DFT results

| compound | symmetry | case | experiment | theory | remark | result |
|---|---|---|---|---|---|---|
| B3CoNi2 | Cmcm | - | - | r2SCAN meta-GGA | - | theoretical density 7.408 g/cm^3; average nearest-neighbor distance 1.928 angstrom; unit-cell parameter a 2.898 angstrom; length of lattice vector b 7.249 angstrom; unit-cell parameter c 8.910 angstrom |
| N3Sc2Y | P-3m1 | - | - | DFT (PBE) | - | theoretical density 4.857 g/cm^3; average nearest-neighbor distance 2.311 angstrom; unit-cell parameter a 3.290 angstrom; unit-cell parameter c 8.054 angstrom; average distance from the Y site to its 6 nearest neighbors 2.388 angstrom |
| O6SnSr2Ti | Fm-3m | -1% biaxial strain in the (001) plane | - | DFT (PBEsol) | - | theoretical density 5.857 g/cm^3; average nearest-neighbor distance 2.112 angstrom; distance from tin to the closest atom in its first coordination shell 2.014 angstrom; first-shell Sn bond distance (max.) 2.044 angstrom; εzz (z normal to the (001) plane) 0.619 % |
| Cs2InTlH6 | Fm-3m | - | - | DFT (PBEsol) | - | theoretical density 5.545 g/cm^3; average nearest-neighbor distance 2.256 angstrom; unit-cell parameter a 8.913 angstrom; average distance from the Tl site to its 6 nearest neighbors 2.494 angstrom |
| ordered Zr0.75Hf0.25Se2 | P-4m2 | - | - | DFT (PBEsol) | - | theoretical density 6.470 g/cm^3; average nearest-neighbor distance 2.668 angstrom; unit-cell parameter a 4.583 angstrom; unit-cell parameter c 13.24 angstrom; average distance from the Se site to its 2 nearest neighbors 2.668 angstrom |
| HfMgSb2 | R-3m | - | - | DFT-LDA | - | theoretical density 7.659 g/cm^3; average nearest-neighbor distance 2.884 angstrom; unit-cell parameter a 4.001 angstrom; unit-cell parameter c 20.94 angstrom; average distance from the Sb site to its 6 nearest neighbors 2.895 angstrom |
| AlGaIn2P4 | Pm | - | - | DFT (PBE) | - | theoretical density 3.982 g/cm^3; average nearest-neighbor distance 2.426 angstrom; unit-cell parameter a 6.621 angstrom; length of lattice vector b 4.038 angstrom; unit-cell parameter c 7.022 angstrom; conventional unit-cell parameter β 90.10 deg |
| NiO6Sr2V | P4/mmm | - | - | DFT (PBEsol) | - | theoretical density 5.786 g/cm^3; average nearest-neighbor distance 2.020 angstrom; unit-cell parameter a 3.838 angstrom; unit-cell parameter c 7.421 angstrom; average distance from the Ni site to its 6 nearest neighbors 1.909 angstrom |
| Al3As6GaIn2 | Cm | - | - | DFT (PBE) | - | theoretical density 4.514 g/cm^3; average nearest-neighbor distance 2.511 angstrom; unit-cell parameter a 15.44 angstrom; length of lattice vector b 4.148 angstrom; unit-cell parameter c 9.900 angstrom; conventional unit-cell parameter β 105.7 deg |
| ordered GaSe0.5S0.5 | P3m1 | P3m1 order with 0% unlike pairs | - | PBE+D3(BJ) | - | theoretical density 4.507 g/cm^3; average nearest-neighbor distance 2.418 angstrom |
| Co6RuW | P-6m2 | - | - | DFT (PBE) | - | theoretical density 11.57 g/cm^3; average nearest-neighbor distance 2.495 angstrom; unit-cell parameter a 5.091 angstrom; unit-cell parameter c 4.083 angstrom; average distance from the Ru site to its 12 nearest neighbors 2.532 angstrom |
| NiRuSi4 | R-3m | - | - | DFT (PBEsol) | - | theoretical density 5.416 g/cm^3; average nearest-neighbor distance 2.352 angstrom; unit-cell parameter a 3.862 angstrom; unit-cell parameter c 19.38 angstrom; average distance from the Ru site to its 8 nearest neighbors 2.416 angstrom |
| tetragonal BaTiO3 | P4mm | - | density 6.02 g/cm³ (tetragonal, calculated from crystal structure), a = 3.99 Å (tetragonal perovskite, 300 K, single-grain synchrotron X-ray diffraction) | DFT (PBE) | - | theoretical density 5.796 g/cm^3; average nearest-neighbor distance 2.087 angstrom; unit-cell parameter a 3.986 angstrom; unit-cell parameter c 4.206 angstrom; average distance from the Ba site to its 4 nearest neighbors 2.807 angstrom |
| Ba3ReH7 | P63/mmc | - | - | DFT (PBEsol) | - | theoretical density 5.131 g/cm^3; average nearest-neighbor distance 2.105 angstrom; unit-cell parameter a 5.740 angstrom; unit-cell parameter c 13.73 angstrom; average distance from the Ba site to its first coordination shell 2.788 angstrom |
| alpha-tungstia | P4/ncc | - | a = 5.288, c = 7.863 Å (diffraction); WO3 (monoclinic, P21/c): density 7.2 g/cm³ | DFT (PBE) | - | theoretical density 6.774 g/cm^3; average nearest-neighbor distance 1.842 angstrom; unit-cell parameter a 5.341 angstrom; unit-cell parameter c 7.970 angstrom; d_min(W–any atom) 1.769 angstrom |
| CoCuPd | P-3m1 | - | - | DFT (PBEsol) | - | theoretical density 10.29 g/cm^3; average nearest-neighbor distance 2.549 angstrom; unit-cell parameter a 2.607 angstrom; unit-cell parameter c 12.55 angstrom; average distance from the Cu site to its 12 nearest neighbors 2.589 angstrom |
| Mg2Se3TeZn2 | Fmm2 | - | - | DFT (PBE) | - | theoretical density 4.212 g/cm^3; average nearest-neighbor distance 2.549 angstrom; unit-cell parameter a 8.435 angstrom; length of lattice vector b 8.474 angstrom; unit-cell parameter c 12.00 angstrom; average distance from the Mg site to its 4 nearest neighbors 2.636 angstrom |
| ZrGeO4 (zirconium orthogermanate) | Cmmm | - | - | DFT (PBEsol) | doubtful | theoretical density 5.663 g/cm^3 |
| LiO4ScZn2 | P4/mmm | - | - | DFT (PBE) | - | theoretical density 4.555 g/cm^3; average nearest-neighbor distance 2.083 angstrom; unit-cell parameter a 3.873 angstrom; unit-cell parameter c 5.993 angstrom; average distance from the Zn site to its 4 nearest neighbors 1.960 angstrom |
| Ga4P | P-43m | - | - | rev-vdW-DF2 | - | theoretical density 4.979 g/cm^3; average nearest-neighbor distance 2.419 angstrom; unit-cell parameter a 4.693 angstrom; average distance from the P site to its 4 nearest neighbors 2.419 angstrom |
| LaYO3 (lanthanum yttriate) | P3m1 | - | - | DFT (PBE) | - | theoretical density 6.026 g/cm^3; average nearest-neighbor distance 2.332 angstrom; unit-cell parameter a 3.810 angstrom; unit-cell parameter c 6.045 angstrom; average distance from the Y site to its 4 nearest neighbors 2.240 angstrom |
| EuSrHfSnO6 | F-43m | - | - | DFT (PBE) | - | theoretical density 7.513 g/cm^3; average nearest-neighbor distance 2.231 angstrom; unit-cell parameter a 8.240 angstrom; average distance from the Sn site to its 6 nearest neighbors 2.060 angstrom |
| AuCuO | Cmme | - | - | DFT (PBE) | - | theoretical density 9.768 g/cm^3; average nearest-neighbor distance 1.937 angstrom; unit-cell parameter a 6.263 angstrom; length of lattice vector b 6.844 angstrom; unit-cell parameter c 4.387 angstrom; average distance from the Au site to its 2 nearest neighbors 2.075 angstrom |
| W2V2Ge3Si5 | Pm | - | - | DFT (PBEsol) | - | theoretical density 8.459 g/cm^3; average nearest-neighbor distance 2.548 angstrom; unit-cell parameter a 4.563 angstrom; length of lattice vector b 4.533 angstrom; unit-cell parameter c 7.858 angstrom; conventional unit-cell parameter β 90.55 deg |
| C3Cr2Nb | P-3m1 | - | - | DFT (PBE) | - | theoretical density 6.746 g/cm^3; average nearest-neighbor distance 2.101 angstrom; unit-cell parameter a 3.044 angstrom; unit-cell parameter c 7.146 angstrom; average distance from the Cr site to its 6 nearest neighbors 2.086 angstrom |
| spinel MgO4Rh2 | - | -1% uniaxial strain along [001] | - | DFT (PBEsol) | - | theoretical density 6.321 g/cm^3; average nearest-neighbor distance 2.014 angstrom; distance from oxygen to the closest atom in its first coordination shell 2.004 angstrom; first-shell O bond distance (max.) 2.043 angstrom; average strain perpendicular to the loading direction 0.406 % |
| Co6Ge2Si | P-6 | - | - | DFT (PBEsol) | - | theoretical density 8.784 g/cm^3; average nearest-neighbor distance 2.351 angstrom; unit-cell parameter a 6.591 angstrom; unit-cell parameter c 2.647 angstrom; average distance from the Co site to its first coordination shell 2.508 angstrom |
| Sc2GaN3 | C2/m | - | - | DFT (PBEsol) | - | theoretical density 5.240 g/cm^3; average nearest-neighbor distance 2.173 angstrom; unit-cell parameter a 13.66 angstrom; length of lattice vector b 3.121 angstrom; unit-cell parameter c 6.169 angstrom; conventional unit-cell parameter β 103.5 deg |
| full-Heusler Ga2IrLi | - | -3% biaxial strain in the (001) plane | - | r2SCAN meta-GGA | - | theoretical density 10.31 g/cm^3; average nearest-neighbor distance 2.611 angstrom; distance from gallium to the closest atom in its first coordination shell 2.611 angstrom; first-shell Ga bond distance (max.) 2.611 angstrom; εzz (z normal to the (001) plane) 5.747 % |
| Co2Pd | P-3m1 | - | - | DFT (PBEsol) | - | theoretical density 10.35 g/cm^3; average nearest-neighbor distance 2.458 angstrom; unit-cell parameter a 2.587 angstrom; unit-cell parameter c 6.205 angstrom; average distance from the Co site to its 12 nearest neighbors 2.550 angstrom |
| CoPd2Si6 | I4/mmm | - | - | DFT (PBEsol) | - | theoretical density 5.588 g/cm^3; average nearest-neighbor distance 2.389 angstrom; unit-cell parameter a 3.812 angstrom; unit-cell parameter c 18.01 angstrom; average distance from the Pd site to its 8 nearest neighbors 2.487 angstrom |
| S5Ta2 | I4/mmm | - | - | DFT (PBE) | - | theoretical density 3.599 g/cm^3; average nearest-neighbor distance 2.333 angstrom; unit-cell parameter a 6.506 angstrom; unit-cell parameter c 11.38 angstrom; d_min(Ta–any atom) 2.289 angstrom |